We ran r2SCAN on ordered Mg0.2Cd0.8O (I-4) and found that its volume is 15 Å³/atom. We ran N12 on Nb4TiMo3 (P4/mmm) and found that its volume is 17 Å³/atom. When SrPtAl (P-62m) is calculated with HSE12s, the volume is 22 Å³/atom. When Tl2SCl6 (Fm-3m) is calculated with HSE06, the volume is 28 Å³/atom. When InGa2B2As5 (R3m) (under 3 GPa pressure) is calculated with HISS+SOC, the volume is 19 Å³/atom. We ran r2SCAN on CsHSe3 (P21) and found that its volume is 32 Å³/atom. When LuNbSe4 (C2/c) is calculated with SevenNet-l3i5 (machine-learned potential), the volume is 24 Å³/atom. When InGa3VSb5 (R3m) is calculated with PET-OMat-S (machine-learned potential), the volume is 31 Å³/atom. We ran PBEsol on Ta2NbIr (Ama2) and found that its volume is 17 Å³/atom. We ran SevenNet-l3i5 (machine-learned potential) on KClF6 (R-3) (remark: doubtful) and found that its volume is 15 Å³/atom. We ran CHGNet 0.3.0+D3(BJ) (machine-learned potential) on MoSSe (Cm) (biaxially strained by +1.5% in the (100) plane) and found that its volume is 19 Å³/atom. We ran PBEsol on CaZnAs (C2/m) and found that its volume is 22 Å³/atom. When Ba4Ag3AuSb4 (C2) is calculated with PET-MAD-S 1.6 (machine-learned potential), the volume is 32 Å³/atom. When chalcopyrite CuGaTe2 is calculated with r2SCAN+D3(BJ), the volume is 27 Å³/atom. We ran r2SCAN on SrMg2H6 (P4/mmm) (under 4 GPa pressure) and found that its volume is 12 Å³/atom. When PdAuZn (I4mm) (biaxially strained by +2.25% in the (001) plane) is calculated with HSE12s, the volume is 16 Å³/atom. When half-Heusler NaMgP (F-43m) is calculated with PET-OMAD-S+D3(BJ) (machine-learned potential), the volume is 20 Å³/atom. When rock-salt CdS (Fm-3m) (uniaxial [111] strain of -1%) is calculated with PBEsol+D3(BJ), the volume is 19 Å³/atom. Experiment gives unstrained CdS (F-43m) a volume of 24.81 Å³/atom (diffraction). When YScAuAg (F-43m) is calculated with vdW-DF3-opt1, the volume is 21 Å³/atom. We ran LAK on LaCoAl6 (P4/mmm) and found that its volume is 19 Å³/atom. We ran r2SCAN+rVV10 on In2Se2S (Cm) and found that its volume is 26 Å³/atom. When In3AlN3Sb (P3m1) is calculated with rMS-RPBEl, the volume is 19 Å³/atom. We ran HSE06 on Na2AcYS4 (P2/m) (at 3 GPa) and found that its volume is 24 Å³/atom. We ran r2SCAN on La3AuS6 (P-1) (biaxially strained by -3.6% in the (001) plane) and found that its volume is 25 Å³/atom.